First-principles data

| Compound | Space group | Case | Method | Remark | Result | experimental value |
|---|---|---|---|---|---|---|
| alpha-plumbous oxide | P4/nmm | +6.75% shear strain between [100] and [001] | rVV10 | doubtful | hole mass (harmonic mean over directions) 2.926 m_e | - |
| monoclinic Eu2CN2Cl2 | C2/m | - | hybrid DFT (HSE06) | - | largest spin moment on one atom 6.720 μB | - |
| trigonal BaZn7O8 | P3m1 | - | DFT (r2SCAN) | - | calculated band gap 1.32 eV | - |
| tetragonal ZrNbO4 | I-4m2 | - | DFT (LDA) | doubtful: it includes the strain energy of another functional's geometry | formation energy -3.38 eV/atom | - |
| tetragonal MnV5Cr2 | I4/mmm | - | DFT (r2SCAN) | doubtful: a missing or small moment may come from starting with too little spin, or none | density 7.014 g/cm³; mean distance to the nearest neighbour 2.515 Å; lattice constant a 5.807 Å; lattice constant c 5.807 Å; mean distance from the Mn site to its 8 nearest neighbours 2.515 Å | - |
| hexagonal WCo3 | P-6m2 | - | DFT (r2SCAN) | - | magnetic moment 1.22 μB/atom | - |
| rhombohedral CdBeSeTe | R3m | - | GW (G0W0@HSE06) | - | calculated band gap 1.64 eV | - |
| 1T'-tantalum(IV) telluride | - | -3% biaxial strain in the (100) plane | rev-vdW-DF2 | - | volume 25.5 Å³/atom | unstrained TaTe2 (C2/m): volume = 26.32 Å³/atom (diffraction) |
| trigonal ordered SnS1.5Te0.5 | P3m1 | -1.5% uniaxial strain along [1-100] | rev-vdW-DF2 | - | lattice constant a 3.733 Å; lattice constant c 12.34 Å; density 5.090 g/cm³; mean distance to the nearest neighbour 2.660 Å; shortest distance from Te to its first shell of neighbours 2.953 Å; longest distance from Te to its first shell of neighbours 2.953 Å | - |
| EuMg2Ag4 | I4/mmm | - | hybrid DFT (HSE06) | - | calculated band gap 0.00 eV | - |
| rhombohedral HgMg4Se2Te3 | R3m | - | MACE-MPA-0+D3(BJ) (machine-learned potential) | - | volume 30.7 Å³/atom | - |
| monoclinic RbAg3S2 | C2/m | - | SCAN | - | formation energy -0.49 eV/atom | - |
| tetragonal CsTlMnCl4Br2 | I-4m2 | - | DFT (PBEsol) | doubtful | hole mass (harmonic mean over directions) 1.239 m_e | - |
| orthorhombic Ca3PbH2 | Cmcm | - | hybrid DFT (HSE06) | - | calculated smallest direct gap 0.514 eV; shear modulus (Hill average) 26.35 GPa; Young's modulus (Hill average) 63.49 GPa; Poisson's ratio (Hill average) 0.204; longitudinal speed of sound in a polycrystal 4.179 km/s; transverse speed of sound in a polycrystal 2.547 km/s | - |
| RhTi4Al5 | P4/mmm | - | hybrid DFT (HSE06) | - | calculated band gap 0.00 eV | - |
| rhombohedral Sc4PtAu2Ga | R-3m | - | DFT (LDA) | - | density of states within about 0.2 eV of the Fermi level 0.727 states/eV per atom | - |